Calculated properties

| Compound | Symmetry | System | Method | Remark | Result | experimental value |
|---|---|---|---|---|---|---|
| AuKS5 | #72 | - | DFT-PBE | - | volume 27.8 Å³/atom | volume 24.59 Å³/atom (diffraction) |
| Pb2Au4P3Sb | #8 | - | DFT-PBEsol | - | volume 22.8 Å³/atom | - |
| In4PSb3 | P3m1 | - | PET-OMat-S (machine-learned potential) | - | lowest optical phonon at the zone centre (negative if imaginary) 24.48 cm⁻¹ | - |
| antifluorite lithium telluride | #225 | external pressure of 0.5 GPa | RPBE | - | calculated smallest direct gap 3.196 eV | - |
| Mg2TiSiO6 | R3 | - | DFT-PBE | - | lattice constant a 4.962 Å; lattice constant c 13.72 Å; density 3.755 g/cm³; mean distance to the nearest neighbour 1.871 Å; shortest distance from Ti to its first shell of neighbours 1.898 Å; longest distance from Ti to its first shell of neighbours 2.065 Å | - |
| Ga3Sb2As | #156 | biaxial ε_∥ = -0.75%, (0001) plane | DFT-PBEsol | - | strain normal to the (0001) plane 0.387 % | - |
| alpha-tin | #227 | - | GFN1-xTB (tight binding) | - | bulk modulus 59 GPa | bulk modulus 42.5 GPa (semiconducting form) |
| Mo2SSe3 | - | sheet, -0.75% biaxial strain in its plane | DFT-r2SCAN | - | electron effective mass 0.53 m_e | - |
| anatase-type tin dioxide | - | - | rigid-ion Morse (force field) | - | energy relative to the Fddd structure -434.4 meV/atom | - |
| Sc4GeO8 | #12 | - | MACE-MPA-0 (machine-learned potential) | - | bulk modulus 116 GPa | - |
| Sn2CuAu | #156 | biaxial ε_∥ = -1.2%, (0001) plane | DFT-PBE | - | calculated band gap 0.00 eV | - |
| tungsten disulfide (WS2) | - | ultrathin sheet | rVV10 | - | ionization potential 5.82 eV | - |
| Fe3Co2Ni7 | Pmm2 | - | DFT-PBEsol | - | longest distance from Fe to its first shell of neighbours 2.480 Å | - |
| B12GeC2 | #8 | -1.2% [001] uniaxial strain | HSE06@PBE | - | calculated smallest direct gap 3.517 eV | - |
| B2 TiZn | Pm-3m | - | DFT-PBEsol | - | density 6.326 g/cm³; mean distance to the nearest neighbour 2.683 Å; lattice constant a 3.098 Å; mean distance from the Ti site to its 8 nearest neighbours 2.683 Å | a = 3.146 Å (B2 (CsCl type)) |
| WSn2TeS8 | #25 | - | DFT-PBEsol | doubtful: the cells may differ in a second way, such as a distortion that only some of them made, so their differences needn't come from the stated change | volume 22.4 Å³/atom | - |
| BST50 (BaSrTi2O6) | #38 | biaxial ε_∥ = +1%, (010) plane | rigid-ion Morse (force field) | doubtful | volume 12.6 Å³/atom | - |
| TlKBr2 | #164 | in the unit cell of KTlI2 | DFT-PBE | - | calculated band gap 3.23 eV | - |
| CuRuPtMo9 | #99 | - | MACE-MPA-0 (machine-learned potential) | - | volume 15.3 Å³/atom | - |
| Sn3ZrSe8 | #164 | biaxial ε_∥ = -1.5%, (0001) plane | rVV10 | - | volume 26.4 Å³/atom | - |
| Ni2FeTi2Zr | #11 | +2% biaxial strain parallel to (001), zero out-of-plane strain | PET-OMAD-S (machine-learned potential) | - | energy relative to the unstrained cell 11.39 meV/atom; mean in-plane stress, positive in tension 6.217 GPa | - |
| Ca2Mg4AsBi3 | #8 | - | MACE-MPA-0 (machine-learned potential) | - | volume 28.9 Å³/atom | - |
| Si5C4Ge | #156 | - | optB88-vdW | doubtful: it includes the strain energy of another functional's geometry | formation energy -0.04 eV/atom | - |
| SnC | F-43m | on the lattice of TiC | DFT-r2SCAN | - | calculated band gap 1.49 eV | - |
| BiSbSe3 | #5 | - | DFT-HSE06 | - | calculated band gap 1.28 eV | - |
| Na4AgCl5 | Immm | -1% uniaxial strain along [010] | DFT-PBE | - | calculated smallest direct gap 3.061 eV | - |
| Ru2B3 | #194 | biaxial ε_∥ = -0.5%, (0001) plane | PET-MAD-S 1.6 (machine-learned potential) | - | energy relative to the unstrained cell 0.881 meV/atom; mean in-plane stress, positive in tension -3.006 GPa | - |
| hafnium diselenide (HfSe2) | #122 | - | DFT (LDA) | - | calculated band gap 1.89 eV | HfSe2 (P-3m1): band gap 1.1 eV |
| BiAuCu2 | #216 | - | SCAN | - | volume 17.5 Å³/atom | - |
| Cu3Ag3N2 | #115 | +1.5% [110] uniaxial strain | PET-OMat-S (machine-learned potential) | - | volume 17.0 Å³/atom | - |
| InAlO3 | P63/mmc | +0.75% biaxial strain in the (0001) plane | PET-OMAD-S (machine-learned potential) | - | volume 11.0 Å³/atom | - |
| TiSc2SrO6 | #155 | - | AM05 | doubtful: it includes the strain energy of another functional's geometry | formation energy -3.20 eV/atom | - |